DFT results

HfSiO4 (I41/amd), +2% biaxial strain in the (110) plane, other dimensions held by DFT-PBEsol (remark: without LO-TO splitting) -> top zone-centre optical mode 949 cm^-1; vs lab value: unstrained HfSiO4 (I41/amd): highest zone-centre phonon 1022 cm⁻¹ (powder, Raman spectroscopy)
BaSr3H4As4 (Imm2, No. 44) by DFT-r2SCAN (remark: without LO-TO splitting) -> top zone-centre optical mode 2302 cm^-1
Ca2Pb (Fm-3m, No. 225) by PET-OMat-S (machine-learned potential) (remark: without LO-TO splitting) -> top zone-centre optical mode 155 cm^-1
chalcopyrite CdSiAs2 (I-42d, No. 122), +2% biaxial strain in the (100) plane by HISS (remark: without LO-TO splitting) -> top zone-centre optical mode 400 cm^-1
Mg2ZnO3 (C2/m, No. 12) by DFT-PBEsol (remark: without LO-TO splitting) -> top zone-centre optical mode 542 cm^-1
MgCN2 (I-42d) by DFT-r2SCAN (remark: without LO-TO splitting) -> top zone-centre optical mode 2123 cm^-1
Pb2SeTe (Pmm2, No. 25), +1.6% uniaxial strain along [010] by DFT-r2SCAN (remark: without LO-TO splitting) -> top zone-centre optical mode 94 cm^-1
Au2ZnGeTe4 (I-4, No. 82) by DFT-r2SCAN (remark: without LO-TO splitting) -> top zone-centre optical mode 208 cm^-1
CoC2N2S2 (C2/m, No. 12), at 1.5 GPa by r2SCAN+rVV10 (remark: without LO-TO splitting) -> top zone-centre optical mode 2179 cm^-1
Si2C (I-4m2) by DFT-PBEsol (remark: without LO-TO splitting) -> top zone-centre optical mode 738 cm^-1
YAg2In4 (P4/mmm, No. 123) by PET-MAD-S 1.6 (machine-learned potential) (remark: without LO-TO splitting) -> top zone-centre optical mode 177 cm^-1
Au3Ag2 (C2/m, No. 12), +2.4% biaxial strain in the (001) plane by DFT-PBEsol (remark: without LO-TO splitting) -> top zone-centre optical mode 157 cm^-1
CaO2 (Immm, No. 71), at 2.5 GPa by DFT-r2SCAN (remark: without LO-TO splitting) -> top zone-centre optical mode 914 cm^-1
Ga4AlP5 (I-4, No. 82) by DFT-PBEsol (remark: without LO-TO splitting) -> top zone-centre optical mode 429 cm^-1
CMo2 (P-3m1), -0.75% biaxial strain in the (10-10) plane by PET-OMAD-S (machine-learned potential) (remark: without LO-TO splitting) -> top zone-centre optical mode 659 cm^-1
ScBiSe (I4/mmm, No. 139) by DFT-PBEsol (remark: without LO-TO splitting) -> top zone-centre optical mode 221 cm^-1
MgCd4O5 (I4/m) by DFT-PBEsol (remark: without LO-TO splitting) -> top zone-centre optical mode 421 cm^-1
LiMgTlO3 (Imm2, No. 44) by PET-OMat-S (machine-learned potential) (remark: without LO-TO splitting) -> top zone-centre optical mode 550 cm^-1
CdIn2GeO6 (R-3, No. 148) by DFT-r2SCAN (remark: without LO-TO splitting) -> top zone-centre optical mode 693 cm^-1
L12-ordered Au3Cu, +1% biaxial strain in the (110) plane by EAM (force field) (remark: without LO-TO splitting) -> top zone-centre optical mode 173 cm^-1
CuCdAlS3 (Cm, No. 8), +1% biaxial strain in the (001) plane by DFT-HSE06 (remark: without LO-TO splitting) -> top zone-centre optical mode 471 cm^-1
KLiMg3O4 (Cm, No. 8) by DFT-r2SCAN (remark: without LO-TO splitting) -> top zone-centre optical mode 659 cm^-1
HfW2C2 (Immm, No. 71), on the lattice of TiW2C2 by DFT-HSE06 (remark: without LO-TO splitting) -> top zone-centre optical mode 789 cm^-1
Hg4CdSe2Te3 (Imm2, No. 44), +1% biaxial strain in the (010) plane, other dimensions held by DFT-PBEsol (remark: without LO-TO splitting) -> top zone-centre optical mode 163 cm^-1
L12 Ni3Sn (Pm-3m), +1.6% uniaxial strain along [001], other dimensions held by DFT-r2SCAN (remark: without LO-TO splitting) -> top zone-centre optical mode 253 cm^-1
Mg2Cu3S4Te (R3m, No. 160), -1.5% uniaxial strain along [0001] by DFT-r2SCAN (remark: without LO-TO splitting) -> top zone-centre optical mode 408 cm^-1
MgCdPd3Si (R3m, No. 160), +1.6% uniaxial strain along [1-100], other dimensions held by DFT-PBEsol (remark: without LO-TO splitting) -> top zone-centre optical mode 356 cm^-1
K2O (P4_2/mnm, No. 136) by PET-MAD-S 1.6 (machine-learned potential) (remark: without LO-TO splitting) -> top zone-centre optical mode 277 cm^-1
Mg2Cd2STe3 (Cm) by DFT-r2SCAN (remark: without LO-TO splitting) -> top zone-centre optical mode 280 cm^-1
half-Heusler ZrCoBi, +2% uniaxial strain along [110] by DFT-r2SCAN (remark: without LO-TO splitting) -> top zone-centre optical mode 219 cm^-1
Ta2Li (P21/m) by DFT-r2SCAN (remark: without LO-TO splitting) -> top zone-centre optical mode 385 cm^-1
NiSiO3 (R-3, No. 148), -2.25% uniaxial strain along [0001] by rigid-ion Morse (force field) (remark: without LO-TO splitting) -> top zone-centre optical mode 946 cm^-1